Computed values

* BaV2HfO6 (P4/mmm): DFT (r2SCAN) net magnetization 0.40 Bohr magnetons per atom
* Tl2HgSnS4 (C2): DFT-PBEsol V/N 26.0 Å³/atom
* C3H3BrO2 (Cmc2_1), at p = 3 GPa: HSE06+D3 V/N 10.5 Å³/atom; vs observed: C3H3BrO2 (Cmc21) at ambient pressure: volume = 12.01 Å³/atom (100 K, diffraction)
* Ti2Co3Ag2 (R3m): vdW-DF-cx net magnetization 0.45 Bohr magnetons per atom
* Sc2Ni6B (Fm-3m), uniaxial [110] strain of +0.8%: DFT (r2SCAN) V/N 11.8 Å³/atom
* Ba2LuWO6 (P4/mmm): DFT-PBEsol D(E) averaged from about 0.2 eV below to about 0.2 eV above EF 0.278 states/eV per atom, G_Hill 86.52 GPa, polycrystalline Young's modulus (Hill) 218.0 GPa, C11 309.3 GPa, C12 71.20 GPa, C13 73.80 GPa
* C4I2F6Te (C2/c): HSE06+D3(BJ) theoretical minimum direct energy gap 3.071 eV
* Hf2Pt6B (Fm-3m), lattice parameters set to Ti2Pt6B values: DFT (r2SCAN) ⟨dNN⟩ 2.265 Å, mean distance between the hafnium site and the 12 closest atoms 2.864 Å
* CaSeF (C2/m): HSEsol+SOC theoretical minimum direct energy gap 3.509 eV, harmonic average of the effective mass of holes over crystal directions 2.562 m0
* open-framework Si (Si24) (Cmcm): PET-OMat-S (machine-learned potential) V/N 22.0 Å³/atom; vs observed: Si (Fd-3m): volume = 20.02 Å³/atom (diffraction)
* potassium niobate (KNbO3) (Pm-3m), uniaxial [001] strain of +3%: AK13 theoretical VBM–CBM gap 1.92 eV
* Mo2CrRhN (P4/mmm): MACE-MPA-0 (machine-learned potential) V/N 12.9 Å³/atom
* LiLa2NbO6 (P21/c): hybrid DFT (HSE06) (remark: doubtful) electron band mass 2.16 m0
* Zr8FeCoZn2 (I4/mmm): hybrid DFT (HSE06) theoretical VBM–CBM gap 0.00 eV
* W4AlGeC2 (P-6m2): PET-OMat-S (machine-learned potential) heat of formation 0.07 eV per atom
* FeCo4Pd2Pt3 (Pmm2), at 10 GPa: SevenNet-l3i5 (machine-learned potential) V/N 12.9 Å³/atom